1. Mn5(AsO4)3Cl [P63/m]: r2SCAN+U (remark: without scattering by spins) κL along a at 300 K (BTE, r2SCAN+U) 2.14 W m-1 K-1, b-axis lattice thermal conductivity κl at T = 300 K from Boltzmann transport theory at the r²SCAN+U level 2.14 W m-1 K-1, lattice thermal conductivity along the c axis at 300 K (BTE, r2SCAN+U) 3.66 W m-1 K-1, lattice thermal conductivity along the most conductive direction at 300 K (BTE, r2SCAN+U) 3.66 W m-1 K-1, r2SCAN+U BTE mean phonon thermal conductivity at 300 K neglecting phonon-isotope scattering 2.67 W m-1 K-1
2. Li4NiSi2O7 [Cc]: r2SCAN+U (remark: without scattering by spins) κL along a at 300 K (BTE, r2SCAN+U) 4.33 W m-1 K-1, b-axis lattice thermal conductivity κl at T = 300 K from Boltzmann transport theory at the r²SCAN+U level 3.34 W m-1 K-1, lattice thermal conductivity along the c axis at 300 K (BTE, r2SCAN+U) 4.18 W m-1 K-1, lattice thermal conductivity along the most conductive direction at 300 K (BTE, r2SCAN+U) 4.67 W m-1 K-1, r2SCAN+U BTE mean phonon thermal conductivity at 300 K neglecting phonon-isotope scattering 4.01 W m-1 K-1
3. calcite-type vanadium(III) borate: r2SCAN+U (remark: without scattering by spins) κL along a at 300 K (BTE, r2SCAN+U) 32.57 W m-1 K-1, b-axis lattice thermal conductivity κl at T = 300 K from Boltzmann transport theory at the r²SCAN+U level 32.57 W m-1 K-1, lattice thermal conductivity along the c axis at 300 K (BTE, r2SCAN+U) 31.18 W m-1 K-1, lattice thermal conductivity along the most conductive direction at 300 K (BTE, r2SCAN+U) 32.57 W m-1 K-1, r2SCAN+U BTE mean phonon thermal conductivity at 300 K neglecting phonon-isotope scattering 32.39 W m-1 K-1
4. Fe2SiO4 [Pnma]: r2SCAN+U (remark: without scattering by spins) κL along a at 300 K (BTE, r2SCAN+U) 2.29 W m-1 K-1, b-axis lattice thermal conductivity κl at T = 300 K from Boltzmann transport theory at the r²SCAN+U level 5.15 W m-1 K-1, lattice thermal conductivity along the c axis at 300 K (BTE, r2SCAN+U) 4.75 W m-1 K-1, lattice thermal conductivity along the most conductive direction at 300 K (BTE, r2SCAN+U) 5.15 W m-1 K-1, r2SCAN+U BTE mean phonon thermal conductivity at 300 K neglecting phonon-isotope scattering 4.09 W m-1 K-1; vs expt.: thermal conductivity = 3 W/(m K) (fayalite, 293 K), thermal conductivity = 3 W/(m K) (polycrystal, 94% dense, 295 K, quoted from Takeda et al.)
5. Cd2Pt3O8 [C2/m]: r2SCAN+U κL along a at 300 K (BTE, r2SCAN+U) 9.27 W m-1 K-1, b-axis lattice thermal conductivity κl at T = 300 K from Boltzmann transport theory at the r²SCAN+U level 17.19 W m-1 K-1, lattice thermal conductivity along the c axis at 300 K (BTE, r2SCAN+U) 17.45 W m-1 K-1, lattice thermal conductivity along the most conductive direction at 300 K (BTE, r2SCAN+U) 17.51 W m-1 K-1, mean free path at which the normalized cumulative κph reaches 0.5 at 300 K in r²SCAN+U BTE calculations 86.3 nm, r2SCAN+U BTE mean phonon thermal conductivity at 300 K neglecting phonon-isotope scattering 14.36 W m-1 K-1
6. LaMnInO5 [Pbam]: r2SCAN+U (remark: without scattering by spins) κL along a at 300 K (BTE, r2SCAN+U) 6.87 W m-1 K-1, b-axis lattice thermal conductivity κl at T = 300 K from Boltzmann transport theory at the r²SCAN+U level 7.74 W m-1 K-1, lattice thermal conductivity along the c axis at 300 K (BTE, r2SCAN+U) 10.47 W m-1 K-1, lattice thermal conductivity along the most conductive direction at 300 K (BTE, r2SCAN+U) 10.47 W m-1 K-1, r2SCAN+U BTE mean phonon thermal conductivity at 300 K neglecting phonon-isotope scattering 8.39 W m-1 K-1
7. ZnMoO4 [P2/c]: r2SCAN+U κL along a at 300 K (BTE, r2SCAN+U) 3.74 W m-1 K-1, b-axis lattice thermal conductivity κl at T = 300 K from Boltzmann transport theory at the r²SCAN+U level 1.97 W m-1 K-1, lattice thermal conductivity along the c axis at 300 K (BTE, r2SCAN+U) 5.69 W m-1 K-1, lattice thermal conductivity along the most conductive direction at 300 K (BTE, r2SCAN+U) 5.73 W m-1 K-1, mean free path at which the normalized cumulative κph reaches 0.5 at 300 K in r²SCAN+U BTE calculations 7.2 nm, r2SCAN+U BTE mean phonon thermal conductivity at 300 K neglecting phonon-isotope scattering 3.84 W m-1 K-1
8. MgCo2Tc2O8 [Imm2]: r2SCAN+U (remark: without scattering by spins) κL along a at 300 K (BTE, r2SCAN+U) 27.51 W m-1 K-1, b-axis lattice thermal conductivity κl at T = 300 K from Boltzmann transport theory at the r²SCAN+U level 26.53 W m-1 K-1, lattice thermal conductivity along the c axis at 300 K (BTE, r2SCAN+U) 27.02 W m-1 K-1, lattice thermal conductivity along the most conductive direction at 300 K (BTE, r2SCAN+U) 27.51 W m-1 K-1, r2SCAN+U BTE mean phonon thermal conductivity at 300 K neglecting phonon-isotope scattering 27.11 W m-1 K-1